formula, symmetry, case, method, V/N [A^3/atom], expt.
SiO2, Cc, -1.2% uniaxial strain along [010], PET-OMat-S (machine-learned potential), 15.5, unstrained SiO2 (Cc): volume 14.74 Å³/atom (diffraction)
In3GaO6, "R3, No. 146", +2% biaxial strain in the (0001) plane, MACE-MPA-0 (machine-learned potential), 12.6, -